DFT results

With r²SCAN+rVV10, we obtain for Hf2SnS3Se3 in No. 146 (remark: without LO-TO splitting) a highest-frequency Γ mode without LO–TO splitting of 315 cm-1. Calculations on AgCu6Si in No. 187 with DFT-PBEsol (remark: without LO-TO splitting) yield a highest-frequency Γ mode without LO–TO splitting of 260 cm-1. With PET-OMAD-S (machine-learned potential), we obtain for TlCuHfSe3 in Cmcm (remark: without LO-TO splitting) a highest-frequency Γ mode without LO–TO splitting of 212 cm-1. With DFT (LDA), we obtain for half-Heusler HfPtGe in F-43m (remark: without LO-TO splitting) a highest-frequency Γ mode without LO–TO splitting of 187 cm-1. Calculations on IrPdCuGa in No. 216 (at p = 10 GPa) with DFT-PBEsol (remark: without LO-TO splitting) yield a highest-frequency Γ mode without LO–TO splitting of 237 cm-1. With PET-OMat-S (machine-learned potential), we obtain for Zr2Si in No. 140 (+0.8% isotropic strain within the (001) plane) (remark: without LO-TO splitting) a highest-frequency Γ mode without LO–TO splitting of 324 cm-1. Calculations on Y2IrSi in Amm2 (+2% uniaxial strain along [001], other dimensions held) with DFT-r2SCAN (remark: without LO-TO splitting) yield a highest-frequency Γ mode without LO–TO splitting of 319 cm-1. With DFT (LDA), we obtain for AgAlTe2 in No. 115 (remark: without LO-TO splitting) a highest-frequency Γ mode without LO–TO splitting of 344 cm-1. Calculations on Na2MnSnCl6 in No. 146 (keeping the Na2MnSnBr6 lattice) with DFT-r2SCAN (remark: without LO-TO splitting) yield a highest-frequency Γ mode without LO–TO splitting of 240 cm-1. With DFT-HSE06, we obtain for Ag2O3 in No. 43 (remark: without LO-TO splitting) a highest-frequency Γ mode without LO–TO splitting of 604 cm-1. With DFT-PBEsol, we obtain for ordered Al0.75In0.25Se in No. 221 (uniaxial strain ∥ [110]: +1.6%, transverse dimensions constant) (remark: without LO-TO splitting) a highest-frequency Γ mode without LO–TO splitting of 185 cm-1. With GAM, we obtain for stannite Cu2ZnSnSe4 (remark: without LO-TO splitting) a highest-frequency Γ mode without LO–TO splitting of 205 cm-1. As measured, Cu2ZnSnSe4 (I-4) has a highest zone-centre phonon of 236 cm⁻¹ (powder, Raman).